formula & symmetry & theory & mean atomic volume [Å3/atom] & experiment \\
\hline
LiIO$_{2}$F$_{2}$ & Imma & r²SCAN+rVV10 & 12.7 & - \\
Li$_{2}$MgSn$_{2}$ & I4/mmm & GGA-PBE & 20.9 & - \\
Li$_{2}$Zn$_{2}$Mo$_{3}$N$_{6}$ & P3m1 & GGA-PBEsol & 9.3 & - \\
Rb$_{4}$Au$_{7}$Sn$_{2}$ & R-3m & r²SCAN & 30.4 & volume 29.88 Å³/atom (diffraction) \\
Ra2SnO4 & I4/mmm & r²SCAN & 17.4 & - \\
HfTi$_{2}$ & P6/mmm & GGA-PBEsol & 18.3 & - \\
NaSr$_{4}$ & P6$_{3}$/mmc & r²SCAN+rVV10 & 52.9 & - \\
K$_{2}$Zn$_{3}$SiAs$_{4}$ & C222 & r²SCAN & 23.4 & - \\
BaZnP & P6$_{3}$/mmc & GGA-PBE & 24.8 & - \\
RbPbF$_{3}$ & R3c & r²SCAN & 20.5 & - \\
LuGaTe$_{2}$ & Fd-3m & r²SCAN & 30.2 & - \\
SrRuSi$_{3}$ & I4mm & GGA-PBE & 18.4 & - \\